DFT results

compound; space group; system; method; result; observed
copper; -; ε_biax = -0.8% in the (001) plane; DFT (PBEsol); "phonon resistivity ρph perpendicular to c at T = 300 K 1.656 μΩ·cm; phonon-limited resistivity along the c axis at 300 K 1.651 μΩ·cm; total EPC strength λ 0.117; electronic MFP λe (T = 300 K) 40.66 nm"; unstrained Cu (Fm-3m): resistivity = 1.72 μΩ cm (bulk), resistivity = 1.68 μΩ cm (bulk), electron–phonon coupling constant = 0.08 (femtosecond pump-probe reflectivity)
TaMo3; P4/mmm; at the lattice parameters of WMo3; DFT (r2SCAN); "phonon resistivity ρph perpendicular to c at T = 300 K 4.176 μΩ·cm; phonon-limited resistivity along the c axis at 300 K 4.097 μΩ·cm; total EPC strength λ 0.248; electronic MFP λe (T = 300 K) 19.89 nm"; -
H-phase Ti2AlC; -; -; DFT (r2SCAN); "phonon resistivity ρph perpendicular to c at T = 300 K 8.400 μΩ·cm; phonon-limited resistivity along the c axis at 300 K 32.27 μΩ·cm; total EPC strength λ 0.162; electronic MFP λe (T = 300 K) 15.66 nm"; resistivity = 22.7 μΩ cm (ceramic)
Hf2ZrC3; P-3m1; at the lattice parameters of Hf2TiC3; DFT (PBEsol); "phonon resistivity ρph perpendicular to c at T = 300 K 10.62 μΩ·cm; phonon-limited resistivity along the c axis at 300 K 10.01 μΩ·cm; total EPC strength λ 0.145; electronic MFP λe (T = 300 K) 31.63 nm"; -
B2 MgLa; -; uniaxial strain ∥ [001]: -1%; DFT (PBEsol); "phonon resistivity ρph perpendicular to c at T = 300 K 40.89 μΩ·cm; phonon-limited resistivity along the c axis at 300 K 41.33 μΩ·cm; total EPC strength λ 0.516; electronic MFP λe (T = 300 K) 3.761 nm"; -
B1 yttrium monoarsenide; -; ε_biax = -4.5% in the (001) plane; DFT (PBEsol); "phonon resistivity ρph perpendicular to c at T = 300 K 14.60 μΩ·cm; phonon-limited resistivity along the c axis at 300 K 20.46 μΩ·cm; total EPC strength λ 0.119; electronic MFP λe (T = 300 K) 30.14 nm"; -
rock-salt YS; Fm-3m; -1.6% biaxial strain in the (001) plane; DFT (PBEsol); "phonon resistivity ρph perpendicular to c at T = 300 K 15.89 μΩ·cm; phonon-limited resistivity along the c axis at 300 K 19.43 μΩ·cm; total EPC strength λ 0.568; electronic MFP λe (T = 300 K) 5.786 nm"; -
AlB2-type zirconium boride; P6/mmm; under an applied pressure of 10 GPa; DFT (PBEsol); "phonon resistivity ρph perpendicular to c at T = 300 K 3.888 μΩ·cm; total EPC strength λ 0.108; electronic MFP λe (T = 300 K) 57.56 nm"; ZrB2 (AlB2-type hexagonal, P6/mmm) at ambient pressure: resistivity = 10 μΩ cm (ceramic, 300 K, four-probe ac resistivity)
alpha-zirconium; P63/mmc; -; DFT (PBEsol); "phonon resistivity ρph perpendicular to c at T = 300 K 53.97 μΩ·cm; phonon-limited resistivity along the c axis at 300 K 43.94 μΩ·cm; total EPC strength λ 0.733; electronic MFP λe (T = 300 K) 3.066 nm"; resistivity = 40 μΩ cm (α hcp), resistivity = 41 μΩ cm (α, hcp, 298 K), electron–phonon coupling constant = 0.41 (hcp)
TaWMoAs3; P3m1; on the lattice of TaWMoP3; DFT (PBEsol); "phonon resistivity ρph perpendicular to c at T = 300 K 18.85 μΩ·cm; phonon-limited resistivity along the c axis at 300 K 12.55 μΩ·cm; total EPC strength λ 0.285; electronic MFP λe (T = 300 K) 8.463 nm"; -
TaW2; I4/mmm; -; DFT (PBEsol); "phonon resistivity ρph perpendicular to c at T = 300 K 3.358 μΩ·cm; phonon-limited resistivity along the c axis at 300 K 4.011 μΩ·cm; total EPC strength λ 0.153; electronic MFP λe (T = 300 K) 29.04 nm"; -
Zr2Ni; I4/mcm; -; DFT (PBEsol); "phonon resistivity ρph perpendicular to c at T = 300 K 63.23 μΩ·cm; phonon-limited resistivity along the c axis at 300 K 72.25 μΩ·cm; total EPC strength λ 0.726; electronic MFP λe (T = 300 K) 2.303 nm"; -